First-principles data

We ran LAK on Fe3PtSi4 (R3) and found that its maximum local spin moment is 0.906 μB.
We ran hybrid DFT (HSE06) on MoVTe4 (P-3m1) (+2% equibiaxial strain in (0001), other strain components zero) and found that its maximum local spin moment is 1.506 μB.
When K2OsBr6 (Fm-3m) (+2% uniaxial strain along [111]) is calculated with MN15-L (remark: doubtful: the cells may be in different spin or electronic states, so their differences needn't come from the stated change), the maximum local spin moment is 1.775 μB.
We ran LDA+U on langasite-type Sr3Fe3Si2SbO14 (120° spin structure) and found that its maximum local spin moment is 3.678 μB and its energy relative to the FM-initialized state is -31.23 meV per Fe atom. When Sr3Fe3Si2SbO14 (P321) is measured, the ordered moment is 4.31 μB (for Fe, 1.8 K, neutron powder diffraction).
When Ag2Cr2SnS6 (C2/m) (ordered, space group C2/m, 33% unlike pairs) is calculated with DFT (r2SCAN), the maximum local spin moment is 3.078 μB.
When GdCdAsO (P4/nmm) (-0.8% biaxial strain in the (001) plane) is calculated with hybrid DFT (HSE06), the maximum local spin moment is 6.850 μB.
We ran PBEsol+U on SrFe2O6 (P63/mcm) (in the SrRu2O6 lattice) and found that its maximum local spin moment is 3.102 μB.
We ran mTASK on CuRuBr6 (C2/m) and found that its maximum local spin moment is 1.514 μB.